First-principles data

MgAgAs-type LuNiSb
functional: Boltzmann equation in r2SCAN
coherence fraction κC/(κP + κC) at 300 K from r2SCAN BTE calculations: 0.49 %
max-to-min anisotropy ratio of the phonon thermal conductivity at 300 K from r²SCAN BTE calculations: 1.00
lattice thermal conductivity along the least conductive direction at 300 K (BTE, r2SCAN): 11.22 W/mK
r2SCAN Boltzmann-equation mean phonon linewidth relative to frequency at 300 K: 0.78 %
average κL (r2SCAN, 300 K): 11.2 W/mK
experiment: thermal conductivity = 5.9 W/(m K) (polycrystal, 300 K, less the electrons' part, laser flash)

Li5TaO5 (space group C2/m), temperature: 300, mass of: Ta, mass: 92.9
functional: Boltzmann equation in r2SCAN, with Ta's mass set to 92.9
share of κ_lat due to interband phonon tunnelling at 300 K (r2SCAN, Boltzmann equation, mass substitution on one element): 12.76 %
four-phonon scattering fraction for heat-carrying modes at 300 K from the Boltzmann transport equation with r2SCAN and an altered atomic mass for one element: 14.5 %
phonon mean free path at 50% cumulative lattice thermal conductivity at 300 K (BTE, r2SCAN, one element's mass changed): 20.8 nm
κL along a at 300 K (BTE, r2SCAN, one element's mass modified): 4.43 W/mK
κL along b at 300 K (r2SCAN, phonon BTE, modified mass for one element): 7.50 W/mK
κph ∥ c (300 K, phonon BTE, DFT-r2SCAN, modified mass for one element): 4.17 W/mK

Sr3Zr2O7 (space group Cmc21)
functional: r2SCAN
BTE-calculated LTC along the a axis at 300 K using r2SCAN: 2.12 W/mK
κph(300 K) parallel to b from the Peierls–Boltzmann equation at the r²SCAN level: 2.32 W/mK
c-axis κ_lat at 300 K from first-principles Boltzmann transport (r²SCAN): 2.41 W/mK
mean free path above which phonons carry half of the heat at 300 K (Boltzmann transport, r²SCAN): 27.2 nm
direction-averaged phonon thermal conductivity of the isotopically pure crystal at 300 K from the Boltzmann transport equation with r2SCAN: 2.29 W/mK
four-phonon scattering fraction for heat-carrying modes at 300 K from the Boltzmann transport equation with r2SCAN: 10.0 %

Ca₂CuCoN₂ (space group No. 47)
functional: r2SCAN
net spin moment: 0.0 μB/atom